- Mn3Pt (P-4m2), +0.8% uniaxial strain along [100]: SevenNet-0 (machine-learned potential) (remark: doubtful) atomic volume 12.8 Å3/atom; vs experiment: unstrained Mn3Pt (Pm-3m): volume = 14.08 Å³/atom (diffraction)
- CoAuCu2In8 (I4/mmm): HSE (remark: without LO-TO splitting) ω_max(Γ) 201 cm⁻¹
- Mn6Te5S (R3), +1.6% uniaxial strain along [11-20]: HISS calculated band gap 1.96 eV
- Fe7Al (Fm-3m): PET-OMat-S (machine-learned potential) lowest optical-branch frequency at the BZ center (negative for an imaginary mode) 130.4 cm⁻¹
- Ge4SSeTe2 (R3m), R3m order with 40% unlike pairs: GGA-PBEsol calculated band gap 0.39 eV
- Mg2BeCd3Se6 (P3m1): GGA-PBEsol ΔE_f -0.75 eV/atom
- fcc argon, -0.8% biaxial strain in the (111) plane: HSE06+D3 calculated band gap 10.20 eV; vs experiment: unstrained Ar (Fm-3m): band gap = 14.2 eV (exciton series limit in absorption and reflection)
- LaC2 (C2/m): GGA-PBEsol electronic DOS in a window of about ±0.2 eV centered on the Fermi energy 0.178 states/eV per atom, G_H 32.86 GPa, Hill-averaged Young's modulus 88.45 GPa, VRH Poisson's ratio 0.346, longitudinal sound velocity v_l (polycrystalline) 4.841 km s⁻¹, transverse elastic wave velocity in the polycrystal 2.350 km s⁻¹
- germanium carbide (P3m1), at 2 GPa: r²SCAN effective mass of electrons 0.45 m0
- SrCuO6I (P-31m): DFT-LDA calculated band gap 0.00 eV
- In6Ga2N (Fm-3m): WC (remark: doubtful) electronic DOS in a window of about ±0.2 eV centered on the Fermi energy 0.309 states/eV per atom
- Rh8Al5Ga3 (P1), P1 order with 50% unlike pairs: WC calculated band gap 0.00 eV
- C12H24N2Te2 (P-1): DSH calculated E_g^dir 3.045 eV
- HfSnGe2O8 (C2/m): r²SCAN ΔE_f -2.31 eV/atom
- CaZn3O4 (Cm): SevenNet-0+D3(BJ) (machine-learned potential) atomic volume 13.3 Å3/atom
- triiron boride (Pnma), +2% biaxial strain in the (010) plane: r²SCAN (remark: doubtful) energy relative to the unstrained structure 7.983 meV/atom, average in-plane stress (tensile positive) 6.286 GPa
- ytterbium oxysulfide (P-3m1), at 3 GPa: DD-PBE0 (remark: 4f levels left out) calculated E_g^dir 4.572 eV
- Au3Ga (Immm): GGA-PBEsol electronic DOS in a window of about ±0.2 eV centered on the Fermi energy 0.232 states/eV per atom, average electron speed at the Fermi level 8.624 10⁵ m/s
- SrS (Pm-3m), at 1.5 GPa: SOGGA11-X calculated band gap 4.38 eV; vs experiment: SrS (Fm-3m) at ambient pressure: band gap = 4.1 eV (298 K)
- Ni2InSn2 (P3m1): HSE electronic DOS in a window of about ±0.2 eV centered on the Fermi energy 0.324 states/eV per atom
- K3NaAu2As2 (Pm): PET-OMAD-S (machine-learned potential) ΔE_f -0.46 eV/atom
- InPb2 (I4/mmm): MACE-MPA-0 (machine-learned potential) (remark: without LO-TO splitting) ω_max(Γ) 75 cm⁻¹
- RbNaZnO2 (C2/c): r²SCAN reciprocal of the direction-averaged inverse hole effective mass 1.619 m0
- Y4Ag4Se3STe4 (Pm), +1.8% shear strain between [001] and [010]: MN12-SX calculated E_g^dir 2.371 eV